Simulation summary

Calculations on tetragonal WRu$_2$O$_6$ [P4$_2$/mnm, no. 136] with r2SCAN+U yield a formation energy per atom of -1.57 eV atom⁻¹.
Calculations on tetragonal InMg$_2$CuTe$_4$ [I-42m, no. 121] (light: 638, lifetime: 1, gap: HSE06, bands: semilocal) with AMSET (on r2SCAN's bands) yield an electron mobility (μ$_e$) of the cell's absorber of 412.7 cm2/V·s and a hole mobility (μ$_h$) of the cell's absorber of 49.7 cm2/V·s.
Calculations on cubic AuScSi [F-43m, no. 216] with r2SCAN yield a density ρ of 7.68 g cm⁻³, a decomposition energy (negative if stable) of 67 meV/atom and a cohesion energy of 4.78 eV atom⁻¹.
Calculations on monoclinic ordered Sn$_{0.75}$Ge$_{0.25}$Te [Cm, no. 8] with r2SCAN+rVV10 yield a magnetization M of 0.00 μ_B/atom.
Calculations on the (102) surface of CdGa2SnAs4 [I-42m] with r2SCAN+rVV10 yield a γ$_{surf}$ of 0.74 J/m^2.
With r2SCAN, we obtain for hexagonal Co$_3$TiB$_2$ [P6/mmm, no. 191] a formation energy per atom of -0.37 eV atom⁻¹.
With spin-polarised G₀W₀@r2SCAN, we obtain for KFeSiO4 [Cc] (start: r²SCAN) an energy of the lowest unoccupied d state above the CBM (G0W0 from r2SCAN) of 0.00 eV.
As measured, BeF2 (P6222) has a volume of 12.43 Å³/atom (diffraction). With r2SCAN, we obtain for tetragonal beryllium fluoride [I-42d, no. 122] a mean atomic volume of 12.5 A^3/atom.
Calculations on CuIn2WO4 [P4/nmm] with r2SCAN yield a magnetization M of 0.00 μ_B/atom.
Calculations on Ge [P43212] with r2SCAN yield a formation energy per atom of 0.18 eV atom⁻¹.
Calculations on triclinic ZrAlGaO$_5$ [P-1, no. 2] (no spin) with r2SCAN+U yield a formation energy per atom of -3.09 eV atom⁻¹.
With r2SCAN+U, we obtain for triclinic VRhOF$_4$ [P-1, no. 2] (remark: the magnetic order is undecided) a largest atomic magnetic moment of 1.54 μ_B, a magnetization of 0.28 T and an energy gain of the FM state over the most stable alternative spin configuration of 0.0 meV per magnetic atom.
With r2SCAN+rVV10, we obtain for Ag2SeO3 [P21/c] a bulk modulus K of 58 GPa.
Calculations on Co4Ga3 [I4/mmm] with r2SCAN (remark: the magnetic order is undecided) yield a largest atomic magnetic moment of 1.77 μ_B, a magnetization of 0.00 T, a magnitude of the spin polarisation P at the Fermi energy of 0.00 % and an energy gain of the FM state over the most stable alternative spin configuration of -10 meV per magnetic atom.
Calculations on CuZn2O3 [P42/mmc] with r2SCAN yield a formation energy per atom of -1.30 eV atom⁻¹.
Calculations on Y3TiO6 [Cmc21] with r2SCAN+U yield a calculated E$_g$ (direct) of 1.80 eV.
With r2SCAN+rVV10, we obtain for tetragonal chromium monotelluride (001) [P4/nmm, no. 129] a γ$_{surf}$ of 0.19 J/m^2.
Calculations on tetragonal ordered Mg$_{0.5}$Cd$_{0.5}$Se [I-42d, no. 122] with r2SCAN+rVV10 yield a calculated band-gap energy of 2.11 eV.
With r2SCAN, we obtain for tetragonal CdNa$_3$OF$_3$ (001) [P4/mmm, no. 123] a γ$_{surf}$ of 0.34 J/m^2.
With r2SCAN, we obtain for Ta2RuAu [Fm-3m] (remark: the magnetic order is undecided) a largest atomic magnetic moment of 0.75 μ_B, a magnetization of 0.00 T, a magnitude of the spin polarisation P at the Fermi energy of 0.00 % and an energy gain of the FM state over the most stable alternative spin configuration of -1 meV per magnetic atom.
With r2SCAN, we obtain for monoclinic Be$_3$MgO$_4$ [P2$_1$, no. 4] a formation energy per atom of -2.92 eV atom⁻¹.
Calculations on monoclinic ScSb$_3$S$_6$ [P2$_1$/m, no. 11] with r2SCAN yield a magnetization M of 0.00 μ_B/atom.
Calculations on orthorhombic Ga$_3$NbB$_2$ [Amm2, no. 38] with r2SCAN yield a mean atomic volume of 14.6 A^3/atom.
Calculations on rhombohedral VCr$_2$MnTe$_6$ [R-3, no. 148] with r2SCAN yield a bulk modulus K of 41 GPa.
Calculations on rhombohedral Cr$_2$SiOSe$_4$ [R3m, no. 160] with r2SCAN+rVV10 yield a magnetization M of 0.15 μ_B/atom.
With r2SCAN, we obtain for orthorhombic V$_2$SiO$_4$ (120) [Imma, no. 74] an electron work function of 3.69 eV.
Calculations on monoclinic ZrCu$_4$O$_4$ [P2/c, no. 13] with r2SCAN yield a density ρ of 5.45 g cm⁻³, a decomposition energy (negative if stable) of 121 meV/atom and a cohesion energy of 5.09 eV atom⁻¹.
Calculations on monoclinic Ga$_2$Cu$_3$P$_4$ [Pm, no. 6] with r2SCAN+rVV10 yield a mean atomic volume of 17.1 A^3/atom.
Calculations on rhombohedral ScB$_3$Se$_6$ [R3, no. 146] with the learned potential PET-MAD, at its own relaxed structure and not DFT's yield a V$_0$ (MLIP-relaxed structure) of 19.93 A^3/atom, a formation energy ΔE$_f$ with structures relaxed and evaluated by a machine-learned interatomic potential of -0.413 eV atom⁻¹ and a MLIP energy above competing phases (MLIP-relaxed structures) of 242 meV/atom.
With r2SCAN, we obtain for trigonal NbAgSrO$_4$ [P3, no. 143] a density ρ of 5.72 g cm⁻³, a decomposition energy (negative if stable) of 81 meV/atom and a cohesion energy of 5.67 eV atom⁻¹.
Calculations on trigonal NiSr$_4$O$_5$ [P-3m1, no. 164] with r2SCAN+U yield a formation energy per atom of -2.52 eV atom⁻¹.
Calculations on tetragonal LiBC$_2$O$_6$ [I-42d, no. 122] with r2SCAN yield a formation energy per atom of -1.69 eV atom⁻¹.